First-principles data

Cd3Be5S4Se4 (#156), under 16 GPa by sX-LDA => computed minimum direct band gap 0.933 eV
Bi3Se4 (R-3m), at 2 GPa by rev-vdW-DF2 => computed bandgap energy 0.00 eV
Pt4Mn3Fe (#139) by r2SCAN-L (remark: not the ground state) => net spin moment 2.02 μ_B/atom
ScKSnS4 (#74) by DFT-HSE06 => formation energy per atom -1.16 eV/atom
Ir3CuAl3 (#160), (10-10) biaxial strain, ε = -2.4% by DFT-PBEsol => average DOS within approximately ±0.2 eV of the Fermi level 0.591 states/eV per atom, energy difference ΔE with respect to the unstrained lattice 21.60 meV atom⁻¹, average in-plane stress (σxx + σyy)/2 (tensile > 0) -10.84 GPa
CaLaGdCu6 (P63/mmc) by DFT-r2SCAN => average DOS within approximately ±0.4 eV of the Fermi level 0.591 states/eV per atom, degree of spin polarisation around EF 4.43 %, largest normal-mode wavenumber at the simulation cell's Brillouin-zone center 220.8 1/cm, maximum spin magnetic moment on a single atom 7.216 Bohr magnetons
Ti3Mo4 (#139), (001) biaxial strain, ε = +0.8% by DFT-HSE06 => average DOS within approximately ±0.2 eV of the Fermi level 0.734 states/eV per atom, energy difference ΔE with respect to the unstrained lattice 2.144 meV atom⁻¹, average in-plane stress (σxx + σyy)/2 (tensile > 0) 2.709 GPa
In3AlN3As (#156), in the In3AlN3P lattice by DFT-HSE06 => computed bandgap energy 0.00 eV
Ti5Nb (#191) by DFT (LDA) (remark: doubtful: it includes the strain energy of another functional's geometry) => formation energy per atom 0.06 eV/atom
AgAl3P2Se2 (#115) by r2SCAN+D4 => volume 22.2 Å3/atom
C6H15Cl3CuN2O (Pna21), at 0.5 GPa by DFT (LDA) (remark: doubtful: the run may have ended in a false, metastable or unconverged electronic or spin state) => net spin moment 0.00 μ_B/atom
MgHg2Hf3Ti3Ag3 (#35), -0.5% uniaxial deformation along [010] by DFT-HSE06 => average DOS within approximately ±0.4 eV of the Fermi level 0.363 states/eV per atom
ZnSiS (#156), in the HgSiS lattice by DFT (LDA) => computed bandgap energy 0.44 eV
YCuSe2 (C2/m) by DFT-r2SCAN => average electron effective mass 0.91 m0
TiPd3 (#59) by DFT-PBEsol => formation energy per atom -0.65 eV/atom [experiment: TiPd3 (P63/mmc): formation enthalpy -260 kJ/mol]
wurtz-kesterite Ag2ZnSiS4, uniaxial ε_[010] = +3%, ε⊥ = 0 by DFT-HSE06 => computed bandgap energy 2.88 eV [experiment: unstrained Ag2ZnSiS4 (monoclinic, Pc): band gap 3.28 eV (direct)]
GaAlBSb3 (#8) by PET-OMAD-S (machine-learned potential) => formation energy per atom 0.12 eV/atom
Ge3AsO4F3 (R3) by rev-vdW-DF2 => computed bandgap energy 3.68 eV
Rb2KHg3Sb2 (R-3m) by DFT-r2SCAN => density 6.218 g/cm^3, average distance from each atom to its closest neighbor 3.341 Å, unit-cell edge length a 6.314 Å, c lattice constant 24.49 Å, ⟨dNN⟩ (Hg site, 2-fold coordination) 3.124 Å
Co3AgAl4 (#229) by DFT-r2SCAN (remark: doubtful) => formation energy per atom -0.33 eV/atom
TiIr2 (Cmmm) by DFT-r2SCAN => average DOS within approximately ±0.2 eV of the Fermi level 0.570 states/eV per atom, polycrystalline shear modulus in the Voigt-Reuss-Hill approximation 141.3 GPa, VRH-averaged elastic modulus E 364.1 GPa, ν (Hill average) 0.289, longitudinal sound velocity vl (polycrystalline) 5.370 km/s, polycrystalline shear wave velocity 2.928 km/s
Cs2UO4 (#139), (001) biaxial strain, ε∥ = +2.25%, ε⊥ = 0 by DFT-r2SCAN => lowest zone-center optical phonon frequency (negative if imaginary) 63.31 1/cm, mean clamped-ion dielectric constant 3.716, n_avg (long-wavelength limit, mean over directions) 1.928, birefringence Δn (ne − no) -0.236
C3H12InN (#160), under 3 GPa by rVV10 => average electron effective mass 2.09 m0
LaAu4Ge3 (#123) by r2SCAN+D3(BJ)-ATM+SOC (remark: doubtful: it includes the strain energy of another functional's geometry) => formation energy per atom -0.38 eV/atom
KTaO3 (#221), (110) biaxial strain, ε = +0.5% by DFT-r2SCAN => volume 12.8 Å3/atom [experiment: unstrained KTaO3 (Pm-3m): volume 12.69 Å³/atom (298 K, diffraction)]
V5Pb (Cmmm) by DFT-PBEsol => compression modulus 173 GPa
Zr6SnBi2 (#189) by mBEEF => average DOS within approximately ±0.2 eV of the Fermi level 0.420 states/eV per atom
layered LiNiO2, under 2 GPa by DFT-PBEsol => average DOS within approximately ±0.2 eV of the Fermi level 0.594 states/eV per atom, average Fermi velocity 1.659 10⁵ m/s, degree of spin polarisation around EF 99.89 %, maximum spin magnetic moment on a single atom 0.735 Bohr magnetons
C2H7N3O2 (P-1), at 1 GPa by rVV10 (remark: doubtful) => direction-averaged hole mass mh (harmonic mean) 3.328 m0
gamma-Cu3Sn (Fm-3m), at 12 GPa by PBEsol+D3(BJ) => average DOS within approximately ±0.2 eV of the Fermi level 0.192 states/eV per atom, average Fermi velocity 13.32 10⁵ m/s
ZnSiSbAs (#24) by r2SCAN0 => volume 24.1 Å3/atom
AgCuSe6 (#12), (100) biaxial strain, ε∥ = +2%, ε⊥ = 0 by r2SCAN+rVV10 => average DOS within approximately ±0.2 eV of the Fermi level 0.329 states/eV per atom, energy difference ΔE with respect to the unstrained lattice 3.804 meV atom⁻¹, average in-plane stress (σxx + σyy)/2 (tensile > 0) 1.247 GPa